Calculated properties

Q: What does DFT-HSE06 give for tetragonal Cs4PtS (P4/mmm)?
A: The calculated band gap is 2.0 eV.

Q: What does GW (G0W0 from r2SCAN) give for Zn2TeSe (R3m)?
A: The calculated band gap is 1.9 eV.
Measurements on ZnSe0.5Te0.5 (alloy, F-43m) find a band gap of 2.3 eV.

Q: What does r2SCAN+rVV10 give for triclinic C12H18Cl4N2 (P-1)?
A: The calculated band gap is 3.7 eV.

Task: estimate the DFT-HSE06 result for NaAsO3NH3 (P63).
Answer: calculated band gap 5.9 eV

Q: What does DFT-HSE06 give for triclinic K2TlMnCl8 (P-1)?
A: The calculated band gap is 2.1 eV.

Q: What does DFT-HSE06 give for tetragonal CoNi2InC (P4/mmm)?
A: The calculated band gap is 0.0 eV.

Q: What does DFT-HSE06 give for LiBe2AlS4 (I-42m)?
A: The calculated band gap is 4.2 eV.

Q: What does DFT-HSE06 give for monoclinic bismuth telluride (Bi2Te3) (C2/m)?
A: The calculated band gap is 0.5 eV.
When Bi2Te3 (rhombohedral tetradymite, R-3m) is measured, the band gap is 0.15 eV (spectroscopy).

Task: estimate the DFT-HSE06 result for beta-yttrium borohydride.
Answer: calculated band gap 5.9 eV

Task: estimate the DFT-HSE06 result for tetragonal Mg2HfRh4Sn (P4/mmm).
Answer: calculated band gap 0.0 eV

Q: What does DFT-r2SCAN give for orthorhombic CaAgF3 (Pnma)?
A: The calculated band gap is 2.7 eV.

Task: estimate the DFT-r2SCAN result for monoclinic Y8PtCu2 (C2/m).
Answer: calculated band gap 0.0 eV

Task: estimate the DFT-HSE06 result for 1:2 ordered perovskite Ca3MgNb2O9.
Answer: calculated band gap 5.0 eV

Task: estimate the DFT-HSE06 result for K3NdAc2Te6 (C2/m) (remark: 4f levels left out).
Answer: calculated band gap 2.3 eV

Task: estimate the r2SCAN+U result for K2PbCoO4 (I-4).
Answer: calculated band gap 0.5 eV

Q: What does DFT-r2SCAN give for monoclinic Rb3LiPu2O6 (C2/m)?
A: The calculated band gap is 0.8 eV.

Task: estimate the r2SCAN+rVV10 result for Y5ScSb6 (C2/m).
Answer: calculated band gap 0.0 eV

Task: estimate the DFT-HSE06 result for monoclinic Ni2FeGe (P21/m).
Answer: calculated band gap 0.0 eV

Q: What does DFT-HSE06 give for NaAlTeS (Cc)?
A: The calculated band gap is 3.7 eV.

Q: What does DFT-r2SCAN give for AgAsS2 (P21)?
A: The calculated band gap is 1.2 eV.
Measurements on AgAsS2 (phase not stated) find a band gap of 2.11 eV (295 K, indirect, polarization parallel to crystal axis, indirect absorption edge).

Q: What does DFT-HSE06 give for monoclinic HfSi2O6 (C2/c)?
A: The calculated band gap is 7.4 eV.

Task: estimate the r2SCAN+rVV10 result for monoclinic K2Ag2HgCl6 (C2/m).
Answer: calculated band gap 2.2 eV

Task: estimate the DFT-HSE06 result for monoclinic YBiO2Se (P21/m).
Answer: calculated band gap 2.9 eV

Task: estimate the DFT-r2SCAN result for rhombohedral rhodium(III) sulfide (Rh2S3) (R-3c).
Answer: calculated band gap 0.7 eV
Experiment gives Rh2S3 (orthorhombic, Pbcn) a band gap of 0.8 eV (thermal gap).

Task: estimate the DFT-r2SCAN result for monoclinic CrFeP (P21/m).
Answer: calculated band gap 0.0 eV

Task: estimate the DFT-r2SCAN result for orthorhombic Mg5Sn3 (Cmmm).
Answer: calculated band gap 0.0 eV

Q: What does DFT-HSE06 give for monoclinic Y2CuGe2O8 (Cm)?
A: The calculated band gap is 4.0 eV.

Task: estimate the DFT-HSE06 result for triclinic Er2Te4SO14 (P-1) (remark: 4f levels left out).
Answer: calculated band gap 4.9 eV

Task: estimate the DFT-r2SCAN result for Ca2Al2SiO7 (P-421m).
Answer: calculated band gap 5.1 eV
When Ca2Al2SiO7 (P-421m) is measured, the optical gap is 5.74 eV (tetragonal, powder, host absorption edge, undoped, diffuse reflectance).

Task: estimate the r2SCAN+U+rVV10 result for orthorhombic Tl2VBrCl5 (Imm2).
Answer: calculated band gap 0.8 eV

Task: estimate the DFT-r2SCAN result for CaMg5Sn6 (C2/m).
Answer: calculated band gap 0.0 eV

Q: What does DFT-HSE06 give for K2NaErCl6 (P21/c) (remark: 4f levels left out)?
A: The calculated band gap is 7.1 eV.